Calculated properties

At the GGA-PBEsol level, a thin (11-20)-oriented layer of Ge4C (thickness ≈ 7 Å, indexed as {110} in the underlying cubic cell, Si substituted for the outermost Ge) shows a theoretical band gap E_g of 0.00 eV.
According to HSE06 hybrid DFT, the (10-10) surface of Cu7Zn2 [P-62m, No. 189] (6.0-Å-thick slab) has a theoretical band gap E_g of 0.00 eV.
According to r2SCAN+SOC, the (10-10) surface of LaIr2PdAl4 [R-3m, No. 166] (3.7-Å-thick slab) has a theoretical band gap E_g of 0.00 eV.
At the HSE06 hybrid DFT level, a thin (110)-oriented layer of Co2GaAl (roughly 8 Å in thickness, outermost Al sites occupied by In) shows a theoretical band gap E_g of 0.00 eV.
At the HSE06 hybrid DFT level, the (001) surface of Ag2Zn8Ga [C2/m, No. 12] (12.7-Å-thick slab) shows a theoretical band gap E_g of 0.00 eV.
At the r2SCAN meta-GGA level, CaTiS3 [I4/mcm] shows a theoretical band gap E_g of 0.17 eV.
At the LDA+U level, HfVO4 [Pmc21] shows a theoretical band gap E_g of 1.36 eV.
According to optB88-vdW, HfTaGe [P4/nmm, No. 129] has a theoretical band gap E_g of 0.00 eV.
According to GW (G0W0 from r2SCAN), the (001) surface of ullmannite-type IrSbSe (6.2-Å-thick slab) has a theoretical band gap E_g of 0.97 eV.
At the HSE06 hybrid DFT level, the (100) surface of Pd4Au3Sn [I4/mmm, No. 139] (8.4-Å-thick slab) shows a theoretical band gap E_g of 0.00 eV.
At the GGA-PBEsol level, the (100) surface of Mg4PtCu [I422, No. 97] (12.8-Å-thick slab) shows a theoretical band gap E_g of 0.00 eV.
At the HSE06+D3 level, a sheet of InSiTe3 [C2/m] (1 layer) shows a theoretical band gap E_g of 1.49 eV.
At the GW (G0W0 from PBEsol) level, FeSi-type OsSi [P213] shows a theoretical band gap E_g of 0.88 eV. As measured, it has a band gap of 0.34 eV (cubic FeSi type, 300 K).
At the HSE06 hybrid DFT level, Ti5Mo3 [P4/mmm, No. 123] shows a theoretical band gap E_g of 0.00 eV. Experimentally, Ti0.625Mo0.375 (alloy, bcc, Im-3m) has a band gap of 0 eV (a metal, no gap).
According to vdW-DF, NiF3 (nickel trifluoride) [R-3, No. 148] has a theoretical band gap E_g of 0.29 eV.
According to HSE06 hybrid DFT, Na3BrI2 [I4/mmm, No. 139] has a theoretical band gap E_g of 4.70 eV.
At the HSE12s level, the (11-20) surface of TaCrAlC [P-6m2, No. 187] (7.4-Å-thick slab) shows a theoretical band gap E_g of 0.00 eV.
At the mTASK level, Pd4Au5 [Immm, No. 71] shows a theoretical band gap E_g of 0.00 eV.
According to HSE12, the (001) surface of SrBiAs [Cmcm, No. 63] (8.7-Å-thick slab) has a theoretical band gap E_g of 0.00 eV.
At the HSE06 hybrid DFT level, a (110) film of MgZrZn2 (about 12 Å thick, with Li for the outermost Mg) shows a theoretical band gap E_g of 0.00 eV.
At the rMS-RPBEl level, Ag2Au2GeSb3 [P4/mmm, No. 123] shows a theoretical band gap E_g of 0.00 eV.
According to HSE06 hybrid DFT, the (100) surface of TaRu2Ge [I4/mmm, No. 139] (10.3-Å-thick slab) has a theoretical band gap E_g of 0.00 eV.
According to HSE06 hybrid DFT, the (100) surface of KLiZnTe2 [C2/m, No. 12] (18.0-Å-thick slab) has a theoretical band gap E_g of 2.40 eV.
According to HSE06 hybrid DFT, CePtSi [I41md, No. 109] has a theoretical band gap E_g of 0.00 eV. In the lab, it shows a band gap of 0 eV (a metal, no gap).